Q: What does PBEsol give for CaSn$_{2}$Te$_{3}$ (P-3m1, no. 164) (remark: without LO-TO splitting)?
A: The highest zone-center phonon frequency is 185 cm-1.

Task: estimate the r²SCAN+D3(BJ) result for SnMoS$_{4}$ (Amm2, no. 38) (remark: without LO-TO splitting).
Answer: highest zone-center phonon frequency 392 cm-1

Task: estimate the r2SCAN result for CrVO4-type InPO4 (Cmcm) (remark: without LO-TO splitting).
Answer: highest zone-center phonon frequency 1167 cm-1

Q: What does r2SCAN give for Nb2Co (I4/mcm) (remark: without LO-TO splitting)?
A: The highest zone-center phonon frequency is 312 cm-1.

Q: What does PET-MAD-S 1.6 (machine-learned potential) give for FrKTiCl$_{6}$ (F-43m, no. 216) (remark: without LO-TO splitting)?
A: The highest zone-center phonon frequency is 324 cm-1.

Task: estimate the PBEsol result for BeZnSe$_{2}$ (P3m1, no. 156) (-1.5% [0001] uniaxial strain) (remark: without LO-TO splitting).
Answer: highest zone-center phonon frequency 517 cm-1

Q: What does PBEsol give for Ta3N5 (Cmcm) (+0.75% biaxial strain in the (010) plane) (remark: without LO-TO splitting)?
A: The highest zone-center phonon frequency is 878 cm-1.
Experiment gives Ta3N5 (orthorhombic Ta3N5, Cmcm) a highest zone-centre phonon of 910 cm⁻¹ (film, 300 K, Raman spectroscopy).

Task: estimate the r2SCAN result for GaAl$_{2}$P$_{3}$ (Imm2, no. 44) (-2% [100] uniaxial strain) (remark: without LO-TO splitting).
Answer: highest zone-center phonon frequency 451 cm-1

Q: What does SevenNet-l3i5 (machine-learned potential) give for Lu2Pt2Al (Immm) (remark: without LO-TO splitting)?
A: The highest zone-center phonon frequency is 303 cm-1.

Q: What does PBEsol give for Nb$_{2}$WRuC$_{4}$ (P3m1, no. 156) (remark: without LO-TO splitting)?
A: The highest zone-center phonon frequency is 728 cm-1.

Q: What does SevenNet-0 (machine-learned potential) give for CoIr3Sb4Se4 (R3) (on the lattice of CoIr3Sb4Te4) (remark: without LO-TO splitting)?
A: The highest zone-center phonon frequency is 158 cm-1.

Task: estimate the HSE06 result for C15 NbCr2 (Fd-3m) (+1.5% biaxial strain in the (001) plane) (remark: without LO-TO splitting).
Answer: highest zone-center phonon frequency 421 cm-1